Calculated properties

## TiTa (P4/nmm)
GGA-PBEsol results
average volume per atom: 17.1 Å³/atom

## BaTi2O5 (Pnma)
r2SCANh results
calculated band gap: 4.26 eV
expt.: BaTi2O5 (C2): band gap 3.4 eV (single crystal, optical absorption edge)